Q: What does r²SCAN give for LuNa3F6 [R3]?
A: The formation energy per atom is -3.52 eV/atom.

Task: estimate the r2SCAN+rVV10 result for Ba3ReN4Br [Pnma].
Answer: formation energy per atom -1.30 eV/atom

Task: estimate the r²SCAN result for Ni4V5P4 [I4/m].
Answer: formation energy per atom -0.81 eV/atom

Task: estimate the r²SCAN result for Zr3P [Cmcm].
Answer: formation energy per atom -0.92 eV/atom

Q: What does r2SCAN+rVV10 give for Cd5OS4 [P-4m2]?
A: The formation energy per atom is -0.85 eV/atom.

Q: What does r²SCAN give for ScBiCa2O6 [P21/c]?
A: The formation energy per atom is -2.68 eV/atom.

Task: estimate the r²SCAN result for Ti2ZrLa2SrNa2O11 [P4bm].
Answer: formation energy per atom -3.28 eV/atom

Q: What does r²SCAN give for Al2Ir3Ti [P4/mmm]?
A: The formation energy per atom is -1.03 eV/atom.

Task: estimate the r2SCAN+rVV10 result for In2BrCl [Amm2].
Answer: formation energy per atom -0.86 eV/atom

Task: estimate the PBEsol result for GeMoO4 [C2/m].
Answer: formation energy per atom -1.85 eV/atom

Task: estimate the r²SCAN result for SnInPt3 [R-3m].
Answer: formation energy per atom -0.52 eV/atom

Task: estimate the r²SCAN result for Li4Zn3Si2O8(O2) [C2221].
Answer: formation energy per atom -2.16 eV/atom

Q: What does r²SCAN give for Be2Ga5Si2BAs10 [I-4]?
A: The formation energy per atom is -0.31 eV/atom.

Q: What does r²SCAN give for Y2O3 [R-3c]?
A: The formation energy per atom is -3.82 eV/atom.
In the lab, Y2O3 (C) shows a formation enthalpy of -1905.3 kJ/mol (298 K).

Q: What does r²SCAN give for wurtzite ZnS [P63mc]?
A: The formation energy per atom is -0.98 eV/atom.
As measured, ZnS (F-43m) has a formation enthalpy of -206.1 kJ/mol.

Task: estimate the r2SCAN+rVV10 result for BeGeN2 [R3m].
Answer: formation energy per atom -0.66 eV/atom

Task: estimate the r²SCAN result for WO3 [P31m].
Answer: formation energy per atom -2.30 eV/atom
When WO3 (P21/c) is measured, the formation enthalpy is -842.5 kJ/mol (298 K, Kubaschewski thermochemical tables).

Task: estimate the r²SCAN result for CoTa3B5 [P-62m].
Answer: formation energy per atom -0.64 eV/atom

Q: What does r2SCAN+rVV10 give for Hf6MgB8C3 [P-3m1]?
A: The formation energy per atom is -0.84 eV/atom.

Task: estimate the r2SCAN+rVV10 result for Ba5Sb3Br [P63/mcm].
Answer: formation energy per atom -1.58 eV/atom

Q: What does r²SCAN give for Nb2CaBaK2O8 [P-3m1]?
A: The formation energy per atom is -2.90 eV/atom.

Q: What does r²SCAN give for HfBe2F8 [I41/acd]?
A: The formation energy per atom is -3.72 eV/atom.

Task: estimate the r²SCAN result for V8Nb3ZrB8C4 [Cmmm].
Answer: formation energy per atom -0.80 eV/atom

Task: estimate the r²SCAN result for TiCuTlTe3 [P21/m].
Answer: formation energy per atom -0.56 eV/atom

Q: What does r²SCAN give for AlCuBaSi2S7 [P31]?
A: The formation energy per atom is -1.14 eV/atom.

Task: estimate the r²SCAN result for Y3CaSi8 [P-4m2].
Answer: formation energy per atom -0.53 eV/atom

Q: What does r²SCAN give for BeCuLaSi2S7 [P31]?
A: The formation energy per atom is -1.08 eV/atom.

Q: What does r²SCAN give for Hg2Zr6O [Fm-3m]?
A: The formation energy per atom is -0.73 eV/atom.

Task: estimate the r²SCAN result for Pd2YO4 [I41/a].
Answer: formation energy per atom -1.81 eV/atom

Q: What does r2SCAN+rVV10 give for Cd2Ba3As2F4 [I4/mmm]?
A: The formation energy per atom is -2.69 eV/atom.

Q: What does r²SCAN give for ZrHf3MgCa3O12 [R3]?
A: The formation energy per atom is -3.55 eV/atom.

Task: estimate the r²SCAN result for LuRu2Ga [Fm-3m].
Answer: formation energy per atom -0.33 eV/atom